Calculated properties

formula; space group; system; functional; remark; calculated VBM–CBM gap [eV]; measured
barium titanium tin oxide (Ba2TiSnO6); Fm-3m, no. 225; -0.75% equibiaxial strain in (001); B3LYP; -; 5.01; -
alpha-Li3N; -; -2% equibiaxial strain in (0001); GGA-PBEsol; -; 1.07; unstrained Li3N (P6/mmm): band gap 2.2 eV (300 K)
Cd3Hg3SSe5; P3m1; -; M06-SX; -; 0.73; -
TaCo6Cu; P4/mmm; +2% uniaxial strain along [001]; r²SCAN; -; 0.00; -
C6H17BiN2O5; P-1, no. 2; -; ωB97X; -; 7.66; -
CoPtNi2Si4; I4mm; -2.4% biaxial strain in the (001) plane; HISS; -; 0.00; -
oxammite (C2H10N2O5); -; -; DD-r2SCANH; -; 7.75; -
intermetallic CaPd4In2Sn; R-3m, no. 166; -; HSE; -; 0.00; -
lead cadmium sulfide (Pb3CdS4); P-43m, no. 215; -; GGA-PBEsol; -; 0.52; -
PuRb2O2Cl4; C2/m, no. 12; +2.4% equibiaxial strain in (001); HSE; -; 2.90; -
tin tungsten oxide (SnWO5); C2, no. 5; +2% strain applied along the [010] axis; GW (G0W0@HSE06); -; 4.40; -
intermetallic Fe3Co4Ga2; P-3m1, no. 164; -; HSE; -; 0.00; -
Pd2Co3In3; P-62m; on the lattice of Pd2Au3In3; vdW-DF-C09; -; 0.00; -
AgSbSe; Pnma, no. 62; -0.8% strain applied along the [001] axis; B3LYP; doubtful: the run may have ended in a false, metastable or unconverged electronic or spin state; 0.26; -
intermetallic PuSn2; Cmmm, no. 65; -; HISS; -; 0.00; -
K2AlInSb2; Cm; -; mBEEF; -; 0.63; -
rubidium sodium iron bromide (Rb2NaFeBr6); Fm-3m, no. 225; -; HSE; not the ground state; 2.19; -
Ge2ZrF8; C2/m, no. 12; -; revM06; -; 7.57; -
hafnium zirconium oxide (HfZrO4); Cmmm, no. 65; +1.5% shear, axes [100] and [001]; SCAN0; -; 6.42; -
intermetallic CoCu2; P-3m1, no. 164; -; mBEEF; -; 0.00; -
BaCuCrAs2; I-4m2; spins up-up-down; r²SCAN; -; 0.00; -
GaS; Pnnm; started as Pnnm; HSE12; -; 3.30; GaS (β): band gap 2.5 eV (indirect)
C20H17ClN2O4; P1, no. 1; at p = 2 GPa; GW (G0W0@r2SCAN); -; 5.40; -
C4Br4S3; P-1, no. 2; (010) biaxial strain, ε∥ = +1.5%, ε⊥ = 0; HSE06+D3; -; 2.75; -
alpha-UNa2O4; -; +3% shear, axes [010] and [100]; GGA-PBEsol; -; 1.88; -
intermetallic Y3CoAg2; P4/mmm, no. 123; -; PBEsol+DMFT; -; 0.00; -
ruthenium aluminum silicide (Ru6AlSi); P4/mmm, no. 123; -; DFT-LDA; -; 0.00; -
cadmium tin zinc oxide (CdSnZn2O4); Imm2, no. 44; cell parameters taken from MgSnZn2O4; HSE06+D3(BJ); -; 1.68; -
alpha-SeO2; -; uniaxial ε_[100] = -3.6%, ε⊥ = 0; GW (G0W0@r2SCAN); -; 5.33; -
F; Cmce, no. 64; at p = 2 GPa; B3LYP; -; 6.43; -
lithium lead phosphide (Li4PbP2); R-3m, no. 166; -; r²SCAN; -; 0.00; -
magnesium scandium sulfide (MgSc2S4); R-3m, no. 166; -; HSE06+D3(BJ); -; 2.71; MgSc2S4 (Fd-3m): band gap 3.0 eV (powder, 300 K, optical)